DFT results

Experimentally, GaP (F-43m) has a smallest direct gap of 2.76 eV (300 K). zincblende GaP was studied in PBE0@PBE, where its theoretical Eg^dir equals 3.497 eV.

The (010) surface of In2GaAlSb4 (Cm) (9.1 Å film) was studied in PBEsol0, where its theoretical Eg^dir equals 2.166 eV.

In the lab, In0.5Al0.5N (alloy, wurtzite, P63mc) shows an optical gap of 2.56 eV (film, sputtered on sapphire, degenerate n-type 10^20-10^21 cm-3, Burstein-Moss shifted). the (11-20) ordered In0.5Al0.5N surface (P3m1) (t_film = 5.0 Å) was studied in HSE06@PBE, where its theoretical Eg^dir equals 1.809 eV.

As measured, bulk GaO4P (P3121) has a band gap of 7.1 eV. the (100) GaO4P surface (I-4) (t_film = 10.0 Å) was studied in HSE06@PBE, where its theoretical Eg^dir equals 4.977 eV.

Experiment gives bulk InGaS3 (P61) a band gap of 2.73 eV (imaging spectroscopic ellipsometry). The (010) surface of InGaS3 (Cc) (10.0 Å film) was studied in rSCAN, where its theoretical Eg^dir equals 0.789 eV.

Within HSE, ordered Hf0.5Ti0.5O2 (Pc) is found to have a theoretical Eg^dir of 4.064 eV.

Within PW91, a (11-20) slab of LaYO3 (lanthanum yttrium oxide) (P3m1) (t_film = 7.6 Å) is found to have a theoretical Eg^dir of 3.599 eV.

Measurements on CdSe0.2Te0.8 (alloy, F-43m) find a band gap of 1.43 eV (photoluminescence). Within GGA-PBEsol, ordered CdSe0.2Te0.8 (R3m) is found to have a theoretical Eg^dir of 0.228 eV.

A sheet of In2SeS (P-3m1) (1 layer) was studied in r2SCAN+D3(BJ), where its theoretical Eg^dir equals 2.279 eV.

Within optB88-vdW, a (110) film of CdTe (cadmium telluride) (thickness t ≈ 14 Å) is found to have a theoretical Eg^dir of 1.128 eV.

Within HSE06@PBE, the (10-10) wurtzite Si0.5Ge0.5 surface (P63mc) (film thickness: 13.5 Å, termination: H) is found to have a theoretical Eg^dir of 1.339 eV.

the (11-20) N2SiZn surface (R3m) (t_film = 4.6 Å) was studied in GGA-PBE, where its theoretical Eg^dir equals 1.433 eV.

Within HSE06@PBE, a sheet of BO2N (Pmm2) (1 layer) is found to have a theoretical Eg^dir of 2.434 eV.

Within HSE06@PBE, Ba2CdAs2 (barium cadmium arsenide) (Cmc21) is found to have a theoretical Eg^dir of 1.060 eV.

Measurements on TaNO (C2/m) find a smallest direct gap of 2.59 eV (powder, optical). TaNO (C2/m) was studied in PW91, where its theoretical Eg^dir equals 2.473 eV.

Within GGA-PBEsol, ordered Cd0.5Zn0.5Te (I-42d) is found to have a theoretical Eg^dir of 0.892 eV.

Experiment gives Pb0.8Sn0.2Te (alloy, Fm-3m) a band gap of 0.21 eV (300 K, p-type, electrolyte contact, near-surface region, capacitance-voltage extrapolation). Within HSE, a (11-20) slab of Pb4SnTe5 (lead tin telluride) (R-3m) (t_film = 4.5 Å) is found to have a theoretical Eg^dir of 1.585 eV.

When bulk Sb2SeTe2 (alloy, R-3m) is measured, the band gap is 0.42 eV (98 K, FTIR). A sheet of Sb2SeTe2 (R3m) (number of layers: 1) was studied in HSE06@PBE, where its theoretical Eg^dir equals 1.210 eV.

Measurements on Ga2AlN3 (alloy, P63mc) find a band gap of 4.09 eV (film, photoluminescence peak). Within HSE, the (11-20) surface of Ga2AlN3 (P3m1) (6.4 Å film) is found to have a theoretical Eg^dir of 3.059 eV.

A (0001) film of Ga2O3 (gallium oxide) (about 9 Å thick, with lutetium in place of the outermost gallium) was studied in HSE06@PBE, where its theoretical Eg^dir equals 3.310 eV.

The (100) surface of YSc4N5 (C2/m) (14.1 Å film) was studied in GGA-PBE, where its theoretical Eg^dir equals 0.317 eV.

A sheet of TiS2 (titanium sulfide) (P63/mmc) (4-layer stack) was studied in r²SCAN, where its theoretical Eg^dir equals 1.038 eV.

Within PBEsol+D3(BJ), Ga2AlAs3 (gallium aluminum arsenide) (Imm2) is found to have a theoretical Eg^dir of 0.587 eV.

Within GGA-PBE, ordered Ga0.6Al0.4P0.6As0.4 (Imm2) is found to have a theoretical Eg^dir of 1.526 eV.